DFT results

Formula; Symmetry; System; Functional; Remark; Result; experimental value
WMo2N3; P-3m1, trigonal; -; MACE-MPA-0 (machine-learned potential); -; bulk modulus K 435 GPa; -
tistarite (Ti2O3); -; -; rVV10; -; theoretical band gap Eg 0.00 eV; band gap = 0.2 eV (corundum, optical conductivity)
NaMg4LaAs4; P2/m, monoclinic; -; r2SCAN meta-GGA; -; hole effective mass (harmonic mean over directions) 0.321 m₀; -
Ta2WMoAl12; Pmmm; -; PET-OMAD-S (machine-learned potential); -; ΔEf -0.26 eV atom⁻¹; -
HfTi2VO8; P-4m2, tetragonal; +1.2% biaxial strain in the (001) plane; PET-OMat-S (machine-learned potential); -; "E_strain 2.721 meV per atom; direction-averaged in-plane stress σip (positive for tension) 2.912 GPa"; -
NbSi2C3; I-4m2, tetragonal; -; r2SCAN meta-GGA; -; density of electronic states g(E) within roughly 0.2 eV on either side of the Fermi level 0.445 states/eV per atom; -
InP; R-3m; -; DFT (PBE); -; CBM effective mass 0.06 m₀; InP (zincblende, F-43m): electron mass = 0.08 m_e (298 K)
TiN; -; -0.75% biaxial strain in the (001) plane; DFT (PBEsol); -; "density ρ 5.593 g/cm³; mean NN distance 2.087 Å; shortest Ti nearest-neighbour distance 2.087 Å; distance from Ti to its farthest first-shell neighbor 2.110 Å; lattice strain perpendicular to the (001) planes 0.352 %"; unstrained TiN (Fm-3m): density = 5.43 g/cm³ (theoretical density)
Sb2InP3; P-6m2, hexagonal; -; DFT-LDA; -; density of electronic states g(E) within roughly 0.2 eV on either side of the Fermi level 0.346 states/eV per atom; -
Sc2SeTe2; -; sheet; PET-OMAD-S (machine-learned potential); -; in-plane ⟨Y2D⟩ 69.54 N/m; -
Cu3NF3; Pm-3m, cubic; -; PET-MAD-S 1.6 (machine-learned potential); -; ΔEf -0.84 eV atom⁻¹; -
CoAgAl2; P4/mmm, tetragonal; -; DFT (PBEsol); -; bulk modulus K 137 GPa; -
galena (PbS); -; -; DFT-LDA; -; theoretical lowest direct band-gap energy E_dir 0.344 eV; smallest direct gap = 0.41 eV (rocksalt, 300 K)
CuS2; Pnnm, orthorhombic; +1.5% uniaxial strain along [100]; revPBE; -; "density of electronic states g(E) within roughly 0.2 eV on either side of the Fermi level 0.471 states/eV per atom; E_strain 1.055 meV per atom; uniaxial stress (+ tensile, − compressive) 1.273 GPa"; -
ScSbSeSTe; -; two-dimensional structure, +2% biaxial strain in its plane; DFT (PBE); -; "mean NN distance 2.724 Å; geometric thickness (center to center of the outermost atoms) 6.696 Å; shortest Se nearest-neighbour distance 2.665 Å; distance from Se to its farthest first-shell neighbor 2.844 Å"; -
YSc4N5; C2/m; -2% biaxial strain in the (001) plane; r2SCAN meta-GGA; -; theoretical band gap Eg 0.28 eV; -
Sb2CS; R3m; -; PET-MAD-S 1.6 (machine-learned potential); -; lowest zone-center optical phonon frequency (negative if imaginary) 29.27 cm-1; -
InAl7N8; P3m1; -; MS2; -; hole effective mass (harmonic mean over directions) 0.812 m₀; -
WC-type VN; P-6m2; -; DFT (PBEsol); -; average band velocity magnitude at EF 2.528 10⁵ m/s; -
ordered HgSe0.5Te0.5; P3m1, trigonal; -; DFT (PBEsol); -; "unit-cell parameter a 4.477 Å; c 7.337 Å; density ρ 7.924 g/cm³; mean NN distance 2.701 Å; shortest Te nearest-neighbour distance 2.791 Å; distance from Te to its farthest first-shell neighbor 2.832 Å"; -
CdRuPSb; R3m, rhombohedral; on the lattice of CdRuPAs; DFT (PBE); -; "mean NN distance 2.355 Å; average Sb-site bond length (first coordination sphere) 2.518 Å"; -
In4BSb5; Cm, monoclinic; -; PET-OMat-S (machine-learned potential); -; bulk modulus K 43 GPa; -
antiferrodistortive SrTiO3; -; +1% uniaxial strain along [001]; rigid-ion Morse (force field); doubtful; "E_strain 0.616 meV per atom; uniaxial stress (+ tensile, − compressive) 1.631 GPa"; -
ordered PbTe0.5S0.5; Fmmm, orthorhombic; at 4 GPa; DFT (PBE); -; density of electronic states g(E) within roughly 0.2 eV on either side of the Fermi level 0.311 states/eV per atom; -
CoCu; P-6m2, hexagonal; -; PET-OMat-S (machine-learned potential); -; lowest zone-center optical phonon frequency (negative if imaginary) 110.8 cm-1; -
ordered W0.5Mo0.5Se2; P-6m2, hexagonal; +3% biaxial strain in the (0001) plane; PBE+D3(BJ); -; "unit-cell parameter a 3.378 Å; c 12.61 Å; density ρ 7.937 g/cm³; mean NN distance 2.552 Å; shortest Mo nearest-neighbour distance 2.549 Å; distance from Mo to its farthest first-shell neighbor 2.549 Å"; -
Mg4ZrSnO8; P2/m, monoclinic; -; LAK; -; CBM effective mass 0.54 m₀; -
TaNbMoSi6; P2, monoclinic; +2% uniaxial strain along [001], other dimensions held; PET-MAD-S 1.6 (machine-learned potential); -; "E_strain 5.938 meV per atom; uniaxial stress (+ tensile, − compressive) 6.671 GPa"; -
ordered W0.5Mo0.5SSe; P-6m2, hexagonal; -1.5% biaxial strain in the (0001) plane; PBE+D3(BJ); -; average volume per atom 18.1 A^3/atom; -
Mn3S2Se; I-4m2, tetragonal; -3.6% biaxial strain in the (001) plane; DFT (PBE); not the ground state; average volume per atom 23.0 A^3/atom; -
LaMnO3; R-3c, rhombohedral; spins ferromagnetic; r2SCAN meta-GGA; -; maximum spin magnetic moment on a single atom 3.727 Bohr magnetons; LaMnO3 (Pnma): ordered moment = 3.7 μB (for Mn)
berndtite (SnS2); P-3m1, trigonal; -; PBE+D3(BJ); -; average volume per atom 22.5 A^3/atom; -